## Zr₃CN₂ (Immm, no. 71)
LAK results
calculated electronic band gap: 0.00 eV

## Hf2NiCu (Amm2), (010) surface, 9.7 Å film
WC results
calculated electronic band gap: 0.00 eV

## InGaN₂ (Pmc2₁, no. 26), (010) face, 5.9 Å film
HSE06@PBE results
calculated electronic band gap: 1.73 eV
measured: In0.5Ga0.5N (alloy, wurtzite, P63mc): band gap = 1.75 eV (film, 295 K, optical absorption)

## Hf2P3I3 (Pm), sheet, 2 layers
PBE+D3(BJ) results
calculated electronic band gap: 0.00 eV

## Pb₃SSeTe (P3m1, no. 156), (112̄0) face, 6.6 Å film
r2SCAN results
calculated electronic band gap: 0.86 eV

## orthorhombic MgSiN₂ (Pna2₁, no. 33), (010) face, 16.2 Å film
PBE results
calculated electronic band gap: 3.01 eV
measured: bulk MgSiN2 (wurtzite-type superstructure, orthorhombic, Pna21): band gap = 5.6 eV (powder, X-ray absorption and emission spectroscopy)

## BN (P6̄m2, no. 187)
LDA results
calculated electronic band gap: 4.16 eV
measured: optical gap = 6.04 eV (deep-UV cryogenic micro-photoluminescence of the exciton)

## monoclinic ZrO2 (P21/c)
PBE0@PBE results
calculated electronic band gap: 6.32 eV
measured: band gap = 5.5 eV